| formula | space group | method | volume per atom [Å3/atom] | observed |
|---|---|---|---|---|
| trigonal LiHfSe2 (lithium hafnium selenide) | P3m1, no. 156 | r2SCAN | 20 | - |
| hexagonal PaIr3B2 (protactinium iridium boride) | P6/mmm, no. 191 | r2SCAN | 14 | - |
| full-Heusler Fe2NbGa | Fm-3m, no. 225 | r2SCAN | 14 | - |
| LiMnP | P4/nmm | HSE06 | 17 | - |
| triclinic Na4Fe3F12 (sodium iron fluoride) | P1, no. 1 | r2SCAN+U | 13 | - |
| Lu3TeS2Br3 | P21/m | r2SCAN+D4 | 30 | - |
| antifluorite Mg2Sn | - | PBE | 26 | volume 25.73 Å³/atom (diffraction) |
| Be3MnN3 | Cmcm | r2SCAN | 8 | - |
| tetragonal Ag2Ba3O4Br | P4/mmm, no. 123 | r2SCAN+rVV10 | 21 | - |
| orthorhombic intermetallic Pd3In2 | Pnma, no. 62 | r2SCAN | 18 | - |
| hexagonal RbNbCl3 (rubidium niobium chloride) | P-6m2, no. 187 | r2SCAN+rVV10 | 26 | - |
| hexagonal intermetallic CaOs2 | P6_3/mmc, no. 194 | r2SCAN | 18 | - |
| Cs2RbAu3As2 | R-3m | r2SCAN+rVV10 | 32 | - |
| monoclinic LiFeV2O7 (lithium iron vanadium oxide) | C2, no. 5 | r2SCAN+U | 12 | - |
| MgVICl3 | C2/m | r2SCAN+U | 27 | - |
| Se | P-3m1 | r2SCAN+D3 | 24 | Se (P21/c): volume 29.25 Å³/atom (150 K, diffraction) |